Calculated properties

## calcite-type MnCO3
PBEsol+U results
calculated direct band gap: 4.254 eV

## ZrTaW<sub>2</sub>Mo<sub>4</sub> [R-3m, rhombohedral]
PET-OMat-S (machine-learned potential) results
C<sub>44</sub>: 95.46 GPa

## Al<sub>7</sub>Ge<sub>2</sub>Si<sub>7</sub> [P3m1, trigonal]
r2SCAN+rVV10 results
calculated E<sub>gap</sub>: 0.00 eV

## MgBeZn2S4 [R3m]
PET-MAD-S 1.6 (machine-learned potential) results
C<sub>44</sub>: 27.04 GPa

## cubic CaTiO3 [Pm-3m], at 6 GPa
DFT (PBE) results
lowest zone-center optical phonon frequency (negative if imaginary): -123.0 cm^-1

## In<sub>2</sub>AlN<sub>2</sub>Sb [Imm2, orthorhombic]
DFT (PBEsol) results
average volume per atom: 18.8 Å³/atom

## SnCuO<sub>2</sub>, freestanding sheet, uniaxial strain ε<sub>yy</sub> = +1.5%, y in-plane and ⊥ shortest lattice vector
DFT (PBEsol) results
energy difference ΔE with respect to the unstrained lattice: 0.522 meV atom⁻¹
2D uniaxial stress σ (positive in tension): 0.460 N/m

## D022 TaAl<sub>3</sub>
r2SCAN+rVV10 results
heat of formation: -0.37 eV per atom
experimental value: formation enthalpy -0.283 eV/atom (298 K)

## Ru<sub>2</sub>Rh<sub>3</sub>Co<sub>3</sub> [P3m1, trigonal]
DFT (PBE) results
electronic DOS in a window of about ±0.2 eV centered on the Fermi energy: 1.224 states/eV per atom
spin polarization P close to the Fermi level: -22.45 %
maximum spin magnetic moment on a single atom: 1.851 μ_B

## Sc2GaAlO6 [P-6m2], +1.6% uniaxial strain along [0001]
GW (G₀W₀@PBEsol) results
calculated E<sub>gap</sub>: 5.10 eV

## MnB<sub>2</sub> [P6/mmm, hexagonal], +1.6% equibiaxial strain in (0001), other strain components zero
DFT (r2SCAN) results
magnetic moment: 0.00 Bohr magnetons per atom
experimental value: unstrained MnB2 (AlB2 type, P6/mmm): saturation moment per atom 0.0833 μB (bulk magnetic measurements)

## K<sub>4</sub>Ag<sub>2</sub>AsBi [Amm2, orthorhombic], +3% biaxial strain parallel to (001)
DFT (PBEsol) results
remark: doubtful
low-frequency dielectric constant: 13.4

## CsPbBr<sub>2</sub>Cl [P4/mmm, tetragonal]
DFT (PBE) results
calculated direct band gap: 1.723 eV
experimental value: CsPbBr2Cl (alloy, Pnma): band gap 2.59 eV

## HfTi3Se5O3 [Pmm2], at 9 GPa
DFT (PBEsol) results
cell length a: 3.210 Å
b lattice parameter: 8.588 Å
unit-cell parameter c: 7.440 Å
volumetric mass density: 6.194 g/cm^3
nearest-neighbor distance averaged over all atoms: 2.106 Å
d<sub>min</sub>(Hf–first shell): 1.975 Å

## B2 PdMn [Pm-3m, cubic]
MS2 results
remark: not the ground state
electronic DOS in a window of about ±0.2 eV centered on the Fermi energy: 0.496 states/eV per atom
⟨v<sub>F</sub>⟩: 6.790 10⁵ m/s
spin polarization P close to the Fermi level: -36.81 %
maximum spin magnetic moment on a single atom: 3.957 μ_B
experimental value: PdMn (P4/mmm): ordered moment 4.4 μB (for Mn, neutron diffraction)

## Cs<sub>5</sub>AgSe<sub>3</sub> [P-62m, hexagonal]
HSE06@PBE results
calculated E<sub>gap</sub>: 1.72 eV